Computed values

formula; symmetry; case; lab value; functional; result
monoclinic Ga2S3; Cc; (010) surface, 9.8 Å film; -; PBE+D3(BJ); CBM depth below vacuum 4.21 eV
theta-tantalum(III) nitride; P6̄m2; (112̄0) surface plane, 10.2 Å thick film; -; GGA-PBEsol; mean density of states in a window of roughly ±0.2 eV centred on EF 0.419 states/eV per atom
cubic SrF2; Fm-3m; (311) surface, 10.6 Å film; SrF2 (Fm-3m): ionisation energy = 10.96 eV (printed as work function, counted from valence band top); WC; ionisation energy 6.50 eV
alpha-tin(II) oxide; P4/nmm; 2D sheet, 2L; SnO (P4/nmm): optical gap = 4.2 eV (nanostructure, 1 layer, electron energy-loss onset); rev-vdW-DF2; calculated band gap 1.06 eV
Fe-Co compound FeCo₅; P6̄m2; (112̄0) surface plane, 6.1 Å thick film; -; MEAM (force field); surface energy per unit area 2.14 J/m^2
gallium aluminum phosphide GaAlP₂; P4̄m2; -; -; r²SCAN; "lattice constant a 3.863 Å; c 5.458 Å"
Ga2Al2N3P; Pmm2; neutral Al-on-Ga antisite (next to 4 N), 32-atom cell; -; GGA-PBEsol; mean density of states in a window of roughly ±0.4 eV centred on EF 0.049 states/eV per atom
As₃In₄Sb; I4̄2m; -; -; HSE; calculated band gap 0.34 eV
Ti-In compound TiIn; P6̄m2; (112̄0) surface plane, 4.6 Å thick film; -; GGA-PBEsol; magnetization M 0.40 Bohr magnetons per atom
rock-salt ScSb; Fm-3m; (001) surface, 17.6 Å film; -; GGA-PBEsol; mean density of states in a window of roughly ±0.2 eV centred on EF 0.188 states/eV per atom
GeHfO₈TiZr; C2; neutral Cu at an interstitial site (Cuᵢ), calculated in a cell of 24 atoms; -; LAK; "total spin moment per cell 1 μ_B; largest atomic spin magnetic moment 0.809 μ_B"
hcp cobalt metal; -; (0001) surface plane, 5.9 Å thick film; work function = 5.1 eV (hcp, (0001) face, 300 K, photoemission); GGA-PBEsol; vacuum work function 5.13 eV